* HfW3B4 (Pmm2): DFT (r2SCAN) λ_ep 0.559, mean free path of electrons at room temperature 6.250 nm
* SrZnGa (Imm2, orthorhombic): DFT (r2SCAN) λ_ep 0.454, mean free path of electrons at room temperature 5.846 nm
* HfB (Cmcm, orthorhombic): DFT (PBEsol) λ_ep 0.363, mean free path of electrons at room temperature 5.978 nm
* Heusler ScPd2Sn (Fm-3m, cubic): DFT (r2SCAN) λ_ep 0.786, mean free path of electrons at room temperature 3.675 nm [experiment: electron–phonon coupling constant = 0.52 (polycrystal, by McMillan's formula, inverted McMillan formula from Tc and the Debye temperature)]
* Ti4SiSn (C2/m, monoclinic), on the lattice of Ti4AlSn: DFT (r2SCAN) λ_ep 0.504, mean free path of electrons at room temperature 2.884 nm
* CoGe2 (Pnnm): DFT (r2SCAN) λ_ep 0.515, mean free path of electrons at room temperature 4.587 nm
* LiAg2Al (Fm-3m): DFT (r2SCAN) λ_ep 0.300, mean free path of electrons at room temperature 18.93 nm
* TaWC (Cm, monoclinic): DFT (r2SCAN) λ_ep 0.490, mean free path of electrons at room temperature 4.430 nm
* Ca2IrPtN2 (Pmmm): DFT (r2SCAN) (remark: doubtful) λ_ep 0.132, mean free path of electrons at room temperature 30.32 nm
* TaW2MoCo2 (Fmm2, orthorhombic): DFT (r2SCAN) λ_ep 0.606, mean free path of electrons at room temperature 2.244 nm
* AlCu (Cmcm, orthorhombic): DFT (r2SCAN) λ_ep 0.313, mean free path of electrons at room temperature 18.69 nm
* Ru2GaAl (Fm-3m, cubic), on the lattice of Co2GaAl: DFT (PBEsol) λ_ep 0.292, mean free path of electrons at room temperature 11.08 nm
* HfV4W (F-43m, cubic): DFT (PBEsol) (remark: doubtful) λ_ep 1.350
* Ga2Zn (C2/m): DFT (PBEsol) λ_ep 0.957, mean free path of electrons at room temperature 7.678 nm
* TaPdCu4 (F-43m): DFT (r2SCAN) λ_ep 0.555, mean free path of electrons at room temperature 2.816 nm
* W2TiC3 (Cm, monoclinic): DFT (r2SCAN) λ_ep 0.591, mean free path of electrons at room temperature 3.114 nm